DFT results

r2SCAN run on Mg8B5N10I (Imma), temperature: 600 K finished: size of cubic forces relative to harmonic forces in per cent for classical thermal motion = 23, 4ph percentage of the scattering rate of heat-carrying modes = 17, tunnelling contribution as a percentage of thermal conductivity = 20
r2SCAN run on CuMg14AlO16 (Pmmm), at 600 K finished: frequency at 50% cumulative lattice thermal conductivity for 100 nm grains = 203 cm^-1, frequency at 90% cumulative lattice thermal conductivity for 100 nm grains = 476 cm^-1
r2SCAN+rVV10 run on α-V2O5 (Pmmn) finished: thermal expansion coefficient along the a axis at 300 K = -0.6 ppm/°C, b-axis CTE at 300 K = -4.5 ppm/°C, c-axis CTE at 300 K = 43.0 ppm/°C [experiment: linear thermal expansion coefficient = 17.2 10⁻⁶/K (303 to 902 K, X-ray powder diffraction), linear thermal expansion coefficient = 35.2 10⁻⁶/K (along c, 303 to 902 K, X-ray powder diffraction)]
r2SCAN run on YBi(PO4)2 (I-4m2), at 300 K finished: κ_L ∥ a (within one 100 nm grain) = 4.0 W/m-K, lattice thermal conductivity along the b axis within a single 100 nm grain = 4.0 W/m-K, c-axis κ_ph within one 100 nm crystallite = 6.4 W/m-K